When the (01-12) rhombohedral trinickel carbide surface (no spin) is calculated with DFT (r2SCAN), the specific surface energy is 2.00 J/m2.

We ran r²SCAN+rVV10 on the (-211) triclinic Pd13Ge2 surface [P-1, #2] and found that its specific surface energy is 1.84 J/m2.

When the (010) surface of Zn3TeS2 [Cc] is calculated with DFT (r2SCAN), the ionization potential is 5.86 eV.

We ran DFT (r2SCAN) on Ca2FeN2 [C2/m] and found that its volume per atom is 15.6 Å³ per atom.

We ran rev-vdW-DF2 on tetragonal BiOI [P4/nmm] and found that its volume per atom is 24.8 Å³ per atom. Experimentally, it has a volume of 24.16 Å³/atom (diffraction).

We ran HSE06, on the structure from r²SCAN on TaMo2O6 [P42/mnm] and found that its electronic contribution to the relative permittivity at the HSE06 level is 8.81.

When cubic FeZn3 [Pm-3m, #221] is calculated with DFT (r2SCAN), the bulk elastic modulus is 120 GPa.

When MgFeVMo3O14 [P1] is calculated with r²SCAN+U, the frequency of the lowest Γ-point optical mode is 61 1/cm.